First-principles data

Crystal  Space group  System  Functional  Remark  Result  observed
CoNi$_4$Si$_{10}$  R$\bar{3}$m  -2.25% strain applied along the [0001] axis  r²SCAN  -  unit cell dimension a 3.806 Å; c 45.35 Å; mass density 5.031 g/cc; nearest-neighbor distance averaged over all atoms 2.279 Å; shortest Ni–neighbor distance in the first coordination shell 2.272 Å; longest Ni–neighbour distance in the first coordination sphere 2.338 Å  -
CCrN$_2$Zr$_2$  P$\bar{3}$m1  -  vdW-DF  doubtful: it includes the strain energy of another functional's geometry  formation enthalpy -1.23 eV atom⁻¹  -
spinel Cr$_4$CuFeS$_8$  -  -  GGA-PBEsol  not the ground state  magnetization M 1.05 μB/atom  Fe0.5Cu0.5Cr2S4 (alloy, F-43m): saturation moment per atom = 0.4571 μB (4 K, SQUID magnetometry)
CdSe  Fm-3m  -  GGA-PBE  -  average volume per atom 23.5 Å3/atom  CdSe (P63mc): volume = 28.05 Å³/atom (diffraction)
BaLu$_2$Ti  P$\bar{6}$m2  -  GGA-PBEsol  -  electronic density of states near the Fermi level (within about 0.2 eV) 1.180 states/eV per atom; Fermi velocity averaged over the Fermi surface 2.698 10⁵ m/s  -
Al$_2$As$_2$BiIn$_2$Sb  Pmm2  -3% [010] uniaxial strain, lateral dimensions fixed  GGA-PBE  -  strain-induced change in total energy 6.975 meV/atom; longitudinal stress in uniaxial tension (+) or compression (−) -2.566 GPa  -
cubic aluminum phosphide  -  -  GGA-PBEsol  -  calculated band-gap energy 1.45 eV  band gap = 2.45 eV (300 K)
indium fluoride  Pm$\bar{3}$m  -2% (110) biaxial strain  DFT-LDA  doubtful  orientationally averaged effective hole mass (harmonic average) 2.300 m₀  -
LiGaO2  P4/mmm  -0.8% uniaxial strain along [001]  DFT-LDA  -  unit cell dimension a 2.916 Å; c 3.739 Å; mass density 5.674 g/cc; nearest-neighbor distance averaged over all atoms 1.870 Å; shortest Li–neighbor distance in the first coordination shell 1.870 Å; longest Li–neighbour distance in the first coordination sphere 2.062 Å  unstrained LiGaO2 (orthorhombic, class 2mm, Pna21): density = 4.19 g/cm³
Al$_2$Si$_2$Y  P$\bar{3}$m1  at 4 GPa  SevenNet-0 (machine-learned potential)  -  average volume per atom 19.3 Å3/atom  Al2Si2Y (P-3m1) at ambient pressure: volume = 20.06 Å³/atom (diffraction)
Lu$_2$Zn$_{17}$  R$\bar{3}$m  -  WC  -  electronic density of states near the Fermi level (within about 0.4 eV) 0.245 states/eV per atom  -
AuPO2  R-3m  -  GGA-PBE  doubtful  electronic density of states near the Fermi level (within about 0.2 eV) 0.077 states/eV per atom  -
tungsten disulfide  -  nanosheet  GGA-PBEsol  -  electron effective mass 0.30 m₀  -
GeSi3O8  C2  +1% biaxial strain in the (001) plane  GGA-PBE  -  longest Ge–neighbour distance in the first coordination sphere 1.756 Å; relative change in the (001) interplanar spacing 0.079 %  -
ZrNb3  Cmmm  -1.2% biaxial strain in the (001) plane  ADP (force field)  doubtful: it relaxed to a cell whose proportions differ from the given one's by over 8%  strain-induced change in total energy 3.607 meV/atom; half-trace of the in-plane stress tensor (compression negative) -2.525 GPa  -
vanadium dioxide  I4$_1$/amd  -  r²SCAN  -  magnetization M 0.33 μB/atom  -
1T-hafnium disulfide  -  +1.5% (0001) biaxial strain  optB88-vdW  -  strain-induced change in total energy 5.177 meV/atom; half-trace of the in-plane stress tensor (compression negative) 2.421 GPa  -
Cd$_3$Mg$_3$SSe$_5$  P3m1  -  GGA-PBE  -  c$_{33}$ 73.63 GPa; c$_{44}$ 13.80 GPa; Hill-averaged Poisson ratio 0.348; longitudinal wave speed c$_L$ in a polycrystal 3.995 km s⁻¹; transverse sound velocity v$_t$ of the polycrystalline aggregate 1.928 km s⁻¹; Debye temperature (elastic) 213.2 K  -
HfSi$_4$Ti$_3$  Pmmm  at 5 GPa  GGA-PBEsol  -  electronic density of states near the Fermi level (within about 0.2 eV) 0.488 states/eV per atom  -
C$_2$CuLaO$_6$  R$\bar{3}$  -  GGA-PBEsol  -  formation enthalpy -1.81 eV atom⁻¹  -
alpha-MnTe  P63/mmc  -1% biaxial strain in the (0001) plane  PBE+rVV10L  -  magnetization M 0.00 μB/atom  -
B$_3$Er$_2$V$_{17}$  R$\bar{3}$m  -  GGA-PBE  -  average volume per atom 14.5 Å3/atom  -
CoMnNiS4  Imma  -  GGA-PBE  -  average volume per atom 15.2 Å3/atom  -
barium fluoride  Pnma  fixed PbF$_2$ cell  DFT-LDA  -  calculated minimum direct band gap 7.088 eV  unstrained BaF2 (fluorite, Fm-3m): smallest direct gap = 11.0 eV (single crystal, Γ15-Γ1 interband transition, above exciton peak, reflection spectra)